First-principles data

Within DFT-r2SCAN, CdZn3Te4 [P-4m2] is found to have a calculated smallest direct gap of 1.533 eV.
Within PET-OMat-S (machine-learned potential), Cr2MoAg12 [#87] is found to have a lowest optical phonon at the zone centre (negative if imaginary) of 79.00 cm⁻¹.
Within DFT-r2SCAN, Hg4SSe2Te [#25] (at 2 GPa) is found to have a volume of 29.0 Å³ per atom.
Within MACE-MPA-0 (machine-learned potential), Co2Cu4AgNi [#25] is found to have a shear modulus (Hill average) of 52.87 GPa, a Young's modulus (Hill average) of 140.6 GPa, a Poisson's ratio (Hill average) of 0.330, a longitudinal speed of sound in a polycrystal of 4.802 km/s, a transverse speed of sound in a polycrystal of 2.421 km/s and an elastic Debye temperature of 349.2 K.
Ca2TiSnPN3 [#6] was studied in DFT-r2SCAN, where its mean distance from the Ti site to its 3 nearest neighbours equals 2.044 Å.
Mg2NbN3 [C2/c] was studied in revM06, where its volume equals 12.1 Å³ per atom.
Hf2MoSe6 [#12] was studied in SOGGA (remark: doubtful: it includes the strain energy of another functional's geometry), where its energy of formation equals -0.92 eV per atom.
Ca2Pd3AgGa4 [#115] was studied in optB88-vdW, where its calculated band gap equals 0.00 eV.
oxide argyrodite Li6PO5Br (biaxial ε_∥ = +0.5%, (001) plane) was studied in SevenNet-0 (machine-learned potential), where its volume equals 11.5 Å³ per atom.
Within DFT (LDA), C8H28F6N2O4V2 [#2] (at 0.5 GPa) is found to have a largest spin moment on one atom of 0.960 μB.
ZnGaAlS4 [#82] (at 0.5 GPa) was studied in HSE06@PBE, where its calculated band gap equals 4.05 eV.
HfTiN2O [#107] was studied in DFT-HSE06, where its lattice constant a equals 3.862 Å, its lattice constant c equals 10.39 Å, its density equals 5.797 g/cm³ and its mean distance to the nearest neighbour equals 1.918 Å.
Within TPSSh, Bi3SbS2Te4 [#160] is found to have a calculated smallest direct gap of 1.065 eV.
Ba2Ca2SbBiS [I4mm] was studied in MACE-MPA-0+D3(BJ) (machine-learned potential), where its volume equals 34.9 Å³ per atom.
Ba3Ti2O7 [#44] was studied in r2SCAN-L (remark: doubtful: it includes the strain energy of another functional's geometry), where its energy of formation equals -3.27 eV per atom.
Within SevenNet-0 (machine-learned potential), TiGaCl6 [#148] is found to have a bulk modulus of 19 GPa.
Lu4SiSe3 [I4/mmm] was studied in DFT-r2SCAN (remark: doubtful: it includes the strain energy of another functional's geometry), where its energy of formation equals -1.66 eV per atom.
Within evGW0@PBEsol, K3Ag3SbAs [R3m] (at 6 GPa) is found to have a calculated smallest direct gap of 1.232 eV and a median energy of the optical transitions of 3.251 eV.
Within DD-r2SCANH, NaAs4N3O6 [#191] is found to have an onset of strong absorption (10 per μm) of 6.135 eV, a reflectance at 589 nm of 8.589 %, a refractive index at 589 nm of 1.829, an extinction coefficient at 589 nm of 0.000, a refractive index at 193 nm of 2.539 and an extinction coefficient at 193 nm of 0.600.
When AgInTe2 (I-42d) is measured, the volume is 33.02 Å³/atom (diffraction). AgInTe2 [P3m1] was studied in DFT-r2SCAN, where its volume equals 34.4 Å³ per atom.
SnSi3O8 [C2] (+4.5% biaxial strain in the (001) plane, other dimensions held) was studied in DFT-PBEsol (remark: doubtful: the cells may differ in a second way, such as a distortion that only some of them made, so their differences needn't come from the stated change), where its static permittivity equals 4.5.
In the lab, Ag2ZnSiS4 (monoclinic, Pc) at ambient pressure shows a band gap of 3.28 eV (direct). Within r2SCANh, wurtzite-kesterite Ag2ZnSiS4 (at 6 GPa) is found to have a calculated smallest direct gap of 3.271 eV.
KC2N2I [C2/m] (+2% uniaxial strain along [010], other dimensions held) was studied in DFT-r2SCAN, where its mean distance to the nearest neighbour equals 1.635 Å, its shortest distance from K to its first shell of neighbours equals 2.854 Å and its longest distance from K to its first shell of neighbours equals 2.933 Å.
CsTaN2O8 [#12] was studied in SevenNet-l3i5+D3(BJ) (machine-learned potential), where its shear modulus (Hill average) equals 31.73 GPa, its Young's modulus (Hill average) equals 78.60 GPa, its Poisson's ratio (Hill average) equals 0.239, its longitudinal speed of sound in a polycrystal equals 4.509 km/s, its transverse speed of sound in a polycrystal equals 2.641 km/s and its elastic Debye temperature equals 359.2 K.